Computed values

- Na1 Pb1 (space group P4/mmm): DFT (PBE) cell volume per atom 29 Å^3/atom [experiment: Na1 Pb1 (I41/acd): volume 31.04 Å³/atom (diffraction)]
- alpha-quartz silicon dioxide, +2% (0001) biaxial strain: DFT (PBE) softest optical mode frequency at q = 0 (negative if unstable) 95.62 cm^-1, mean electronic dielectric constant ε∞ 2.376, direction-averaged n(0) 1.541, refractive index difference ne − no 0.001 [experiment: unstrained SiO2 (quartz, P3121): refractive index 1.544 (optical frequencies), size of the birefringence 0.009 (approximate value); unstrained SiO2 (α-quartz, P3121): electronic permittivity 2.4]
- Co5 Ni4 Pd1 (space group P3m1), -1.5% (0001) biaxial strain: DFT (PBEsol) theoretical bandgap 0.0 eV
- S3 Si1 Zn1 (space group Cc), uniaxial strain ∥ [001]: -1.5%: DFT (PBEsol) (remark: doubtful) reciprocal of the direction-averaged inverse hole effective mass 1.342 m_e
- ordered W0.25Mo0.75Te2 (space group Imm2), uniaxial strain ∥ [010]: +1.2%: rev-vdW-DF2 (remark: doubtful) reciprocal of the direction-averaged inverse hole effective mass 0.680 m_e
- CuCo2S4 (space group Fd-3m): CHGNet 0.3.0 (machine-learned potential) softest optical mode frequency at q = 0 (negative if unstable) 93.50 cm^-1
- Cu1 F6 Mn1 V1 (space group P4_2nm): hybrid DFT (HSE06) theoretical bandgap 1.2 eV
- Al2 As3 Ga1 (space group P3m1), uniaxial strain ∥ [1-100]: +1.6%: GFN1-xTB (tight binding) cell volume per atom 23 Å^3/atom
- ordered Hf0.6Zr0.2Ti0.2N (space group Imm2), sheared by +6.75% between the [010] and [100] axes: DFT (r2SCAN) mean density of states in a window of roughly ±0.2 eV centred on EF 0.332 states/eV per atom
- Bi1 Br1 Ni2 (space group P-4m2): LDA (VWN) mean density of states in a window of roughly ±0.2 eV centred on EF 0.573 states/eV per atom, average electron speed at the Fermi level 1.608 10⁵ m/s
- Hf3 O8 Si1 (space group Immm), uniaxial strain ∥ [010]: -1.6%: DFT (PBEsol) theoretical Eg^dir 2.737 eV
- ordered Mg0.5Zn0.5O (space group Pmn2_1), +1% (001) biaxial strain, out-of-plane dimension fixed: HSE06@PBE theoretical Eg^dir 3.451 eV [experiment: Mg0.5Zn0.5O (alloy, P63mc): band gap 4.5 eV (film)]